strained cells' stresses (r²SCAN+rVV10) run on Rh2Se4Zn (Fd-3m, cubic), temperature: 600, bands: hse06, carriers: electrons, doping: 19 finished: longitudinal modulus, as AMSET was given it = 151 GPa
r²SCAN+rVV10 run on Sb2SrZn2 (Pnma, orthorhombic), temperature: 300 finished: lattice thermal conductivity along c at 300 K by the Boltzmann equation in r2SCAN = 0.76 W/(m K) [observed: Sb2SrZn2 (P-3m1): thermal conductivity = 2.1 W/(m K)]
r2SCAN run on Bi2O7Pb2 (Cc, monoclinic) finished: net magnetic moment = 0.00 μB per atom
r2SCAN run on Nb2ZnZr2 (P4/mmm, tetragonal) finished: net magnetic moment = 0.00 μB per atom
G0W0 with spin-orbit coupling run on ordered InAs0.25P0.75 (Pmn21, orthorhombic) finished: calculated band gap = 1.18 eV
r2SCAN run on La2O9Zr3 (P-1, triclinic) finished: formation energy = -3.77 eV per atom
r2SCAN run on Cd6Pt6Rb (Immm, orthorhombic) finished: resistivity at 300 K = 22.2 μΩ cm
r²SCANh run on GaVO4 (C2/m) finished: electronic permittivity = 4.71, lowest optical vibration at Γ = 103 cm⁻¹, highest vibration at Γ, with the longitudinal shift = 1090 cm⁻¹, static birefringence = 3.94, lowest polar vibration = 137 cm⁻¹